Calculated properties

Calculations on scheelite hafnium germanate (biaxial ε∥ = +1.2%, (001) plane) with r2SCAN meta-GGA yield a volume of 10 Å³ per atom. Measurements on unstrained HfGeO4 (I41/a) find a volume of 10.34 Å³/atom (diffraction). Calculations on the barium cadmium tin oxide BaCdSnO4 [Pmc21] with r2SCAN meta-GGA yield a volume of 15 Å³ per atom. With r2SCAN+rVV10, we obtain for the strontium silver lead germanide SrAg2PbGe [C2] a volume of 24 Å³ per atom. With r2SCAN meta-GGA, we obtain for the Nb-Ni compound NbNi2 [Cmcm] (biaxial ε∥ = -0.8%, (001) plane) a lattice constant a of 7.741 Å, a lattice constant b of 4.455 Å, a lattice constant c of 4.474 Å, a density of 9.053 g/cm³, a mean distance to the nearest neighbour of 2.525 Å and a shortest distance from Ni to its first shell of neighbours of 2.525 Å. With DFT (PBEsol), we obtain for the Sc-Pd-Ga compound ScPdGa5 [P4/mmm] a calculated band gap of 0.0 eV. Calculations on Si3C [R3m] (under 10 GPa pressure) with r2SCAN meta-GGA (remark: doubtful: the k-mesh, or the interpolation on it, may be too coarse) yield a density of states within about 0.2 eV of the Fermi level of 0.197 states/eV per atom, a mean Fermi velocity of 8.692 10⁵ m/s, a Drude plasma energy (mean over directions) of 5.622 eV, a Drude plasma energy (in the basal plane) of 5.865 eV, a Drude plasma energy (along c) of 5.100 eV and a resistivity times mean free path, ρλ (mean over directions) of 14.45 10⁻¹⁶ Ω m². With r2SCAN meta-GGA, we obtain for the potassium tantalum oxide K7TaO6 [R3] a lowest optical phonon at the zone centre (negative if imaginary) of 18.50 cm⁻¹, a mean electronic relative permittivity of 3.143, a long-wavelength refractive index (mean over directions) of 1.773 and a birefringence (extraordinary less ordinary index) of -0.058. Calculations on the Sc-Zn-Ga compound Sc2ZnGa [P4/mmm] with SG4 yield a lowest optical phonon at the zone centre (negative if imaginary) of 63.64 cm⁻¹.